DFT results

Compound  Space group  Case  lab value  Theory  Remark  Result
AgEuFTe  P4/nmm  +3% [110] uniaxial strain, lateral dimensions fixed  -  HSE  -  maximum spin magnetic moment on a single atom 6.726 μ_B
Ta2Co3NiSi4  P-4m2  -  -  DFT-LDA  -  maximum spin magnetic moment on a single atom 0.000 μ_B; spin polarization around the Fermi energy 1.02 %
cubic BaO₃V  -  ε_[111] = -1.5%, uniaxial  -  GGA-PBEsol  doubtful  maximum spin magnetic moment on a single atom 0.260 μ_B
AsBrCl₂Mn₃  Pm  -  -  r²SCAN  -  maximum spin magnetic moment on a single atom 4.454 μ_B
Hf₂O₅Pr₂S₂  I4/mmm  -  -  HSE  -  maximum spin magnetic moment on a single atom 1.902 μ_B
Mg7MnO8  P4/mmm  -1% uniaxial strain along [110]  -  r²SCAN  -  maximum spin magnetic moment on a single atom 4.498 μ_B; median energy of optical transitions 11.98 eV; energy relative to the unstrained structure 1.032 meV atom⁻¹; longitudinal stress in uniaxial tension (+) or compression (−) -3.213 GPa
C₁₀H₂₄N₂NiO₆  C2  under 1 GPa pressure  -  optB86b-vdW+U  -  maximum spin magnetic moment on a single atom 1.797 μ_B
Mg₆MnO₈  Fm3̄m  ε_[001] = +0.5%, uniaxial  -  PBE0-1/3  -  maximum spin magnetic moment on a single atom 3.044 μ_B
CsCrAs2S7  C2  -  -  HISS  not the ground state  maximum spin magnetic moment on a single atom 2.978 μ_B
C₁₄H₂₄N₂NiO₁₅P₄  C2/c  under 1 GPa pressure  -  DFT-LDA  -  maximum spin magnetic moment on a single atom 1.520 μ_B
Ca₃MnNiO₆  R3̄c  -3.6% (112̄0) biaxial strain, out-of-plane dimension fixed  unstrained Ca3MnNiO6 (R-3c): ordered moment 2.2 μB (for Mn, neutron powder diffraction)  GGA-PBEsol  not the ground state  maximum spin magnetic moment on a single atom 2.514 μ_B; median energy of optical transitions 5.922 eV; energy relative to the unstrained structure 34.34 meV atom⁻¹; average in-plane normal stress (+ tensile, − compressive) -14.39 GPa
CsVCl3  P63/mmc  -  ordered moment 1.97 μB (CsNiCl3 type, for V)  r²SCAN  doubtful: the run may have ended in a false, metastable or unconverged electronic or spin state  maximum spin magnetic moment on a single atom 2.003 μ_B
AlCrHfRu  F4̄3m  +1.6% equibiaxial strain in (111)  -  HSE  -  maximum spin magnetic moment on a single atom 3.425 μ_B
C₃₀H₁₆N₉  P1̄  under 2 GPa pressure  -  HSE06+D3(BJ)  doubtful: the run may have ended in a false, metastable or unconverged electronic or spin state  maximum spin magnetic moment on a single atom 0.059 μ_B
In2VF6  C2/m  spins alternating (001) planes  -  BEEF-vdW  -  maximum spin magnetic moment on a single atom 1.073 μ_B
CaF₆InV  P312  ε_[0001] = +2%, uniaxial  -  HSE  -  maximum spin magnetic moment on a single atom 1.867 μ_B; energy relative to the unstrained structure 0.153 meV atom⁻¹; longitudinal stress in uniaxial tension (+) or compression (−) 0.419 GPa